Q: What does DFT-PBEsol give for trigonal Ge5Si (P3m1) (-1% (0001) biaxial strain) (remark: without LO-TO splitting)?
A: The top optical phonon is 398 cm-1.

Q: What does CHGNet 0.3.0 (machine-learned potential) give for rhombohedral ScGaZnO4 (R3m) (with the lattice vectors of InGaZnO4) (remark: without LO-TO splitting)?
A: The top optical phonon is 563 cm-1.

Q: What does DFT-PBEsol give for stishovite (SiO2) (P42/mnm) (at 4 GPa) (remark: without LO-TO splitting)?
A: The top optical phonon is 943 cm-1.
In experiments on SiO2 (P42/mnm) at ambient pressure, the highest zone-centre phonon is 966.2 cm⁻¹ (Raman).

Task: estimate the MACE-MPA-0 (machine-learned potential) result for orthorhombic CoCu3Al3 (Imm2) (remark: without LO-TO splitting).
Answer: top optical phonon 326 cm-1

Task: estimate the DFT-PBEsol result for rhombohedral Cd3Ga2O6 (R3m) (remark: without LO-TO splitting).
Answer: top optical phonon 564 cm-1

Q: What does PET-OMat-S (machine-learned potential) give for ScBi2FeO6 (R3) (+1.5% uniaxial strain along [0001], other dimensions held) (remark: not the ground state; without LO-TO splitting)?
A: The top optical phonon is 623 cm-1.

Task: estimate the Stillinger-Weber (force field) result for a 2D sheet of WS2 (remark: without LO-TO splitting).
Answer: top optical phonon 486 cm-1

Q: What does PET-OMat-S (machine-learned potential) give for MgCdCu2O4 (P3m1) (remark: without LO-TO splitting)?
A: The top optical phonon is 564 cm-1.

Task: estimate the Tersoff (force field) result for monoclinic ordered Ge0.25Si0.75 (P2/m) (under uniaxial strain of -1% in the [100] direction) (remark: without LO-TO splitting).
Answer: top optical phonon 534 cm-1
Measurements on Ge0.25Si0.75 (diamond-type random alloy, Fd-3m) find a highest zone-centre phonon of 502 cm⁻¹ (film, 300 K, Raman scattering).

Task: estimate the DFT-PBE result for a 2D sheet of GaS (uniaxial ΔL/L0 = +3% along the in-plane direction orthogonal to a shortest lattice vector) (remark: without LO-TO splitting).
Answer: top optical phonon 350 cm-1

Q: What does PET-MAD-S 1.6+D3(BJ) (machine-learned potential) give for Rb5PF2 (P4/mmm) (remark: without LO-TO splitting)?
A: The top optical phonon is 219 cm-1.

Q: What does SevenNet-l3i5 (machine-learned potential) give for tetragonal AlGe2TaO6 (P4/mmm) (remark: without LO-TO splitting)?
A: The top optical phonon is 754 cm-1.

Q: What does DFT-PBE give for cubic double perovskite Ba2YNbO6 (remark: without LO-TO splitting)?
A: The top optical phonon is 777 cm-1.
Experimentally, it has a highest zone-centre phonon of 806 cm⁻¹ (powder, Raman).

Task: estimate the SevenNet-0 (machine-learned potential) result for hcp Ta (P63/mmc) (remark: without LO-TO splitting).
Answer: top optical phonon 98 cm-1

Q: What does MACE-MPA-0 (machine-learned potential) give for AlH3 (R-3c) (-2.4% biaxial strain in the (0001) plane) (remark: without LO-TO splitting)?
A: The top optical phonon is 1952 cm-1.

Task: estimate the MACE-MPA-0 (machine-learned potential) result for trigonal ordered Ga0.5Al0.5N (P3m1) (remark: without LO-TO splitting).
Answer: top optical phonon 698 cm-1

Task: estimate the DFT-PBEsol result for rhombohedral CdCO3 (R-3c) (with the lattice vectors of MgCO3) (remark: without LO-TO splitting).
Answer: top optical phonon 1571 cm-1

Q: What does PBE+D3(BJ) give for trigonal Pd3P2S8 (P-3m1) (under uniaxial strain of +3% in the [1-100] direction) (remark: without LO-TO splitting)?
A: The top optical phonon is 699 cm-1.
In experiments on unstrained Pd3P2S8 (P-3m1), the highest zone-centre phonon is 720 cm⁻¹ (Raman).

Q: What does GFN1-xTB (tight binding) give for TaW2MoSe8 (Pmm2) (remark: without LO-TO splitting)?
A: The top optical phonon is 300 cm-1.

Task: estimate the MACE-MPA-0 (machine-learned potential) result for orthorhombic CsBaBr3 (Pnma) (remark: without LO-TO splitting).
Answer: top optical phonon 152 cm-1

Q: What does Stillinger-Weber (force field) give for CdHg2S3 (C222) (remark: without LO-TO splitting)?
A: The top optical phonon is 362 cm-1.

Task: estimate the PET-OMat-S (machine-learned potential) result for monoclinic Co3NiGe2Si2 (Pm) (remark: without LO-TO splitting).
Answer: top optical phonon 393 cm-1

Task: estimate the MACE-MPA-0+D3(BJ) (machine-learned potential) result for tetragonal ordered PbHf0.5Zr0.5O3 (P4/mmm) (at 9 gigapascals) (remark: without LO-TO splitting).
Answer: top optical phonon 822 cm-1

Task: estimate the PBEsol+D3(BJ) result for a 2D sheet of CaH2O2 (remark: without LO-TO splitting).
Answer: top optical phonon 3700 cm-1

Q: What does optB88-vdW give for orthorhombic TiHf2O6 (C222) (remark: without LO-TO splitting)?
A: The top optical phonon is 966 cm-1.

Q: What does MACE-MPA-0 (machine-learned potential) give for Cd2PI (P3m1) (+3% uniaxial strain along [11-20]) (remark: without LO-TO splitting)?
A: The top optical phonon is 294 cm-1.

Q: What does PET-OMAD-S (machine-learned potential) give for trigonal ordered Ge0.75Si0.25 (P3m1) (remark: without LO-TO splitting)?
A: The top optical phonon is 389 cm-1.

Q: What does DFT-PBE give for Zn2SSe (P-4m2) (+0.5% biaxial strain in the (001) plane) (remark: without LO-TO splitting)?
A: The top optical phonon is 268 cm-1.

Task: estimate the SevenNet-0 (machine-learned potential) result for Cs2PbHgBr6 (P4/mmm) (remark: without LO-TO splitting).
Answer: top optical phonon 134 cm-1

Task: estimate the MACE-MPA-0 (machine-learned potential) result for hexagonal Cr3Fe3Bi2 (P-6m2) (remark: without LO-TO splitting).
Answer: top optical phonon 171 cm-1

Task: estimate the MACE-MPA-0 (machine-learned potential) result for cubic Ti3Sn (Pm-3m) (remark: without LO-TO splitting).
Answer: top optical phonon 187 cm-1

Task: estimate the DFT-PBEsol result for rhombohedral NaLuS2 (R-3m) (remark: without LO-TO splitting).
Answer: top optical phonon 283 cm-1